{"compound": "W₁₉MoSi₄", "space_group": "P4mm", "method": "r2SCAN", "atomic volume [Å³ per atom]": 15.3}
{"compound": "Sr₃NiPd₈", "space_group": "R3m", "method": "r2SCAN", "atomic volume [Å³ per atom]": 19.1}
{"compound": "Fe₃TiO₆", "space_group": "C2/m", "method": "r2SCAN+U", "atomic volume [Å³ per atom]": 10.9}
{"compound": "SrGa2S4", "space_group": "Ama2", "method": "r2SCAN", "atomic volume [Å³ per atom]": 23.8}
{"compound": "YCrNbO₇", "space_group": "P2₁/c", "method": "r2SCAN+rVV10", "atomic volume [Å³ per atom]": 13.5}
{"compound": "CoRhBi", "space_group": "I4̄m2", "method": "r2SCAN+rVV10", "atomic volume [Å³ per atom]": 18.5}
{"compound": "pentatitanium trisilicide", "space_group": "I4/mcm", "method": "r2SCAN", "atomic volume [Å³ per atom]": 15.4, "measured": "Ti5Si3 (P63/mcm): volume = 15.57 Å³/atom (diffraction)"}
{"compound": "NaRuAlH₆", "space_group": "F4̄3m", "method": "r2SCAN", "atomic volume [Å³ per atom]": 7.7}
{"compound": "Ca₂Gd₂O₅", "space_group": "C2/m", "method": "r2SCAN", "atomic volume [Å³ per atom]": 14.6}
{"compound": "CrRuTe₃", "space_group": "Pmn2₁", "method": "r2SCAN+rVV10", "atomic volume [Å³ per atom]": 22.9}
{"compound": "Cs₄VS₅", "space_group": "C2/m", "method": "r2SCAN", "atomic volume [Å³ per atom]": 36.9}
{"compound": "Ga₂SiO₃", "space_group": "P2₁", "method": "r2SCAN", "atomic volume [Å³ per atom]": 14.4}
{"compound": "InGaSb₄", "space_group": "R3m", "method": "r2SCAN+rVV10", "atomic volume [Å³ per atom]": 31.2}
{"compound": "ScGe₃N₅", "space_group": "P2₁/m", "method": "r2SCAN", "atomic volume [Å³ per atom]": 12.3}
{"compound": "CoFeSe3", "space_group": "Pmn21", "method": "r2SCAN+rVV10", "atomic volume [Å³ per atom]": 22.8}
{"compound": "Cr₅B₄", "space_group": "P4̄m2", "system": "spin-unpolarized", "method": "r2SCAN", "atomic volume [Å³ per atom]": 8.6}
{"compound": "tungsten dioxydiiodide", "space_group": "I4/m", "method": "r2SCAN+D4", "atomic volume [Å³ per atom]": 29.7}
{"compound": "MnNiRhAl₂", "space_group": "I4mm", "method": "r2SCAN", "atomic volume [Å³ per atom]": 13.0}
{"compound": "Bi₄Te₅", "space_group": "P3̄m1", "method": "r2SCAN+rVV10", "atomic volume [Å³ per atom]": 35.0}
{"compound": "Gd₂Mg₂O₅", "space_group": "Cmcm", "method": "r2SCAN", "atomic volume [Å³ per atom]": 12.4}
{"compound": "nickel diantimonide", "space_group": "Pa3̄", "system": "spin-unpolarized", "method": "r2SCAN+rVV10", "atomic volume [Å³ per atom]": 20.3, "measured": "NiSb2 (Pnnm): volume = 19.00 Å³/atom (diffraction)"}
{"compound": "Ga2MoO6", "space_group": "Pbcn", "method": "r2SCAN", "atomic volume [Å³ per atom]": 11.1}
{"compound": "AuIn₂Sn", "space_group": "P3̄m1", "method": "PBEsol", "atomic volume [Å³ per atom]": 24.8}
{"compound": "HgGaTeSeBr", "space_group": "Cm", "method": "r2SCAN+rVV10", "atomic volume [Å³ per atom]": 30.5}